First-principles data

[r²SCAN] MgWO4·2H2O in P21/c: magnetic moment = 0.00 μB per atom
[PBEsol] antiperovskite Mn3GaC in Pm-3m: magnetic moment = 0.77 μB per atom [experiment: saturation moment per atom = 0.6622 μB (powder, in a saturating field, 4.2 K, high-field magnetisation)]
[PBEsol] Tb2W2Si2C in C2/m, no. 12 (remark: 4f moments left out): magnetic moment = 0.00 μB per atom
[r²SCAN] Ca3Al2P4 in C2/c: magnetic moment = 0.00 μB per atom
[r2SCAN+rVV10] BeUO4 in Cmcm, no. 63: magnetic moment = 0.00 μB per atom
[r2SCAN+rVV10] Ag3TaSe4 in P-43m: magnetic moment = 0.00 μB per atom
[r2SCAN+rVV10] KCuTe in P63/mmc, no. 194: magnetic moment = 0.00 μB per atom
[r²SCAN] Cd2(SO3)(SO4) in Pm, no. 6: magnetic moment = 0.00 μB per atom
[PBEsol] BaNiAs in P213, no. 198: magnetic moment = 0.00 μB per atom
[r2SCAN+rVV10] TlPb2Cl7 in C2/m, no. 12: magnetic moment = 0.00 μB per atom
[r2SCAN+rVV10] vacancy-ordered double perovskite cesium hafnium bromide: magnetic moment = 0.00 μB per atom
[r²SCAN] Na3PO4 in P21: magnetic moment = 0.00 μB per atom
[r2SCAN+rVV10] orthorhombic CaTiO3 in Pnma: magnetic moment = 0.00 μB per atom
[r²SCAN] NbGa2 in Pnma, no. 62: magnetic moment = 0.00 μB per atom
[r²SCAN] LuPt2Si2 in P4/nmm, no. 129: magnetic moment = 0.00 μB per atom
[PBE] Na2ThP2 in P-3m1, no. 164: magnetic moment = 0.00 μB per atom
[r²SCAN] Hf2Ge in I4/mcm: magnetic moment = 0.00 μB per atom
[r2SCAN+rVV10] Pt5AgP in P4/mmm, no. 123: magnetic moment = 0.00 μB per atom
[r2SCAN+rVV10] Ra3BiBO3 in R3m: magnetic moment = 0.00 μB per atom
[r2SCAN+rVV10] RaAuSb in P63/mmc, no. 194: magnetic moment = 0.00 μB per atom
[r²SCAN] Tb5Ni2In in I4/mcm, no. 140 (remark: 4f moments left out; the magnetic order is undecided): magnetic moment = 0.04 μB per atom
[r2SCAN+rVV10] ThOCl in R-3m: magnetic moment = 0.00 μB per atom
[r2SCAN+rVV10] BaYCuTe3 in Cmcm: magnetic moment = 0.00 μB per atom
[r²SCAN] PdHgCd2 in Fm-3m, no. 225: magnetic moment = 0.00 μB per atom